NaLuTi₂O₆ [Amm2] by MACE-MPA-0 (machine-learned potential) → volume 12 Å3/atom
Tb₄Ni₁₃C₄ [Cmmm] by DFT-PBE → volume 13 Å3/atom
hexagonal WC by DFT (LDA) → volume 10 Å3/atom [experimental value: volume 10.32 Å³/atom (diffraction)]
NiAl₂ [C2/m], (001) in-plane biaxial strain of -2.25% by DFT-PBEsol → volume 13 Å3/atom
lanarkite (Pb₂SO₅) by SCAN → volume 15 Å3/atom [experimental value: volume 15.61 Å³/atom (diffraction)]
Nb₂RuIrO₈ [Cmmm], uniaxial strain ∥ [010]: +1.5% by SevenNet-0 (machine-learned potential) → volume 12 Å3/atom
γ-Si3N4 [Fd-3m], -1.6% biaxial strain in the (110) plane by GFN1-xTB (tight binding) → volume 9 Å3/atom [experimental value: unstrained Si3N4 (P63/m): volume 10.39 Å³/atom (200 K, diffraction)]
CdZn₃STe₃ [Pm], (001) in-plane biaxial strain of -1% by DFT-PBE → volume 28 Å3/atom
CdZnS₂ [P-4m2] by Stillinger-Weber (force field) → volume 22 Å3/atom
BaSr₂Ni₆O₁₂ [P-6] by PBE+U → volume 11 Å3/atom
Ti₈CN₃ [C222], (001) in-plane biaxial strain of +1.2% by DFT-PBEsol → volume 13 Å3/atom
beta-Ag₂Te [P2₁/c] by DFT-PBE → volume 23 Å3/atom [experimental value: volume 22.61 Å³/atom (diffraction)]
Ga₃AlN₄ [Pm], (001) in-plane biaxial strain of -1.5% by PET-OMAD-S (machine-learned potential) → volume 11 Å3/atom
KScSn2O6 [Amm2] by DFT-PBEsol → volume 13 Å3/atom
CaCdO₂ [P4/mmm], (001) in-plane biaxial strain of +1.2% by DFT-PBE → volume 14 Å3/atom
Cd₂SeTe [P-4m2] by DFT-PBE → volume 33 Å3/atom
ε-TiH₂ [I4/mmm] by PET-OMAD-S (machine-learned potential) → volume 7 Å3/atom [experimental value: volume 7.25 Å³/atom (diffraction)]
Ba₂ScGaO₄F₂ [I4/mmm] by DFT-r2SCAN → volume 14 Å3/atom
MoVSSe₃ [P3m1] by PBE+D3(BJ) → volume 19 Å3/atom
PbB₂GeO₆ [R-3], (0001) in-plane biaxial strain of -3% by DFT-PBEsol → volume 11 Å3/atom
InB5As6 [Amm2], at 6 GPa by GFN1-xTB (tight binding) (remark: doubtful: it relaxed to a cell whose proportions differ from the given one's by over 8%) → volume 15 Å3/atom
Li₄Mn₅Sb₃O₁₆ [Cm] by PBE+U → volume 12 Å3/atom
CaS₃ [Pmm2], at 1 GPa by DFT-PBE (remark: doubtful: the k-mesh, or the interpolation on it, may be too coarse) → volume 22 Å3/atom
Sn₂Re₂SeTe₇ [P3m1] by rVV10 → volume 29 Å3/atom